First-principles data

Task: estimate the PBEsol result for Sc2Au2O3Se3 [No. 5].
Answer: volume per atom 17.6 Å^3/atom

Task: estimate the PET-OMat-S (machine-learned potential) result for ordered CdS0.5Se0.25Te0.25 [No. 8] (-1% (001) biaxial strain).
Answer: volume per atom 29.2 Å^3/atom

Q: What does vdW-DF-C09 give for Sr2MgWS6 [No. 87]?
A: The volume per atom is 21.6 Å^3/atom.

Q: What does PET-MAD-S 1.6 (machine-learned potential) give for ordered W0.5Mo0.5O2 [No. 119] (at 5 GPa)?
A: The volume per atom is 10.5 Å^3/atom.

Task: estimate the PET-MAD-S 1.6 (machine-learned potential) result for ordered In0.125Al0.875N [No. 123] (+1% (001) biaxial strain).
Answer: volume per atom 9.1 Å^3/atom

Q: What does PBEsol give for HfNbN2 [No. 123] (+1% axial strain in the [100] direction)?
A: The volume per atom is 10.9 Å^3/atom.

Q: What does PET-OMat-S (machine-learned potential) give for SnPb3 [No. 156] (at 1 GPa)?
A: The volume per atom is 40.3 Å^3/atom.

Task: estimate the rigid-ion Morse (force field) result for tetragonal perovskite BTO (+0.8% (100) biaxial strain) (remark: doubtful).
Answer: volume per atom 12.9 Å^3/atom
Experimentally, unstrained BaTiO3 (P4mm) has a volume of 12.86 Å³/atom (diffraction).

Task: estimate the PBE result for ordered InSb0.5As0.5 [No. 156].
Answer: volume per atom 33.0 Å^3/atom

Task: estimate the PET-OMat-S (machine-learned potential) result for murashkoite (iron monophosphide) (-1.5% (001) biaxial strain).
Answer: volume per atom 11.1 Å^3/atom
Experimentally, unstrained FeP (Pnma) has a volume of 11.80 Å³/atom (diffraction).

Q: What does r²SCAN give for 3R-calcium disilicide [No. 166] (R-3m (form 1) before relaxation)?
A: The volume per atom is 22.4 Å^3/atom.
As measured, CaSi2 (P-3m1) has a volume of 22.25 Å³/atom (diffraction).

Task: estimate the PBE result for CsPbF3 (cesium lead fluoride) [No. 38].
Answer: volume per atom 23.2 Å^3/atom
Experimentally, CsPbF3 (Pm-3m) has a volume of 21.77 Å³/atom (diffraction).

Q: What does PBEsol give for La3Sc3Tl2C2 [No. 115] (+3% (001) biaxial strain)?
A: The volume per atom is 23.7 Å^3/atom.

Q: What does PBEsol give for ordered Ta0.5Nb0.5VSi2 [No. 47] (at 12 GPa)?
A: The volume per atom is 13.3 Å^3/atom.

Q: What does PBEsol give for Ge2BiSb3Te8 [No. 8] (-0.8% axial strain in the [100] direction)?
A: The volume per atom is 31.8 Å^3/atom.

Task: estimate the r²SCAN result for AgCu [P3m1] (-0.75% biaxial strain in the (11-20) plane).
Answer: volume per atom 14.5 Å^3/atom

Task: estimate the SevenNet-0 (machine-learned potential) result for Ba2FeMoO6 (barium iron molybdate) [No. 139].
Answer: volume per atom 14.1 Å^3/atom
In experiments on Ba2FeMoO6 (Fm-3m), the volume is 13.13 Å³/atom (diffraction).

Task: estimate the SevenNet-0 (machine-learned potential) result for CrFeZnIn [No. 99].
Answer: volume per atom 14.9 Å^3/atom

Task: estimate the rigid-ion Morse (force field) result for ordered Sn0.5Si0.25Ge0.25O2 [No. 65] (at 8 GPa).
Answer: volume per atom 10.1 Å^3/atom

Task: estimate the PBEsol result for ordered LaScSn0.5Si0.5 [No. 107].
Answer: volume per atom 26.3 Å^3/atom

Task: estimate the r²SCAN result for NbZrC [No. 156].
Answer: volume per atom 15.5 Å^3/atom

Q: What does PET-OMat-S (machine-learned potential) give for LiScF4 (lithium scandium tetrafluoride) [No. 166]?
A: The volume per atom is 11.5 Å^3/atom.

Task: estimate the PET-OMat-S (machine-learned potential) result for ZrSi2N4 [R3m] (+2.4% biaxial strain in the (0001) plane).
Answer: volume per atom 10.8 Å^3/atom

Q: What does r²SCAN give for rock-salt lanthanum nitride?
A: The volume per atom is 18.6 Å^3/atom.
When LaN (Fm-3m) is measured, the volume is 18.62 Å³/atom (diffraction).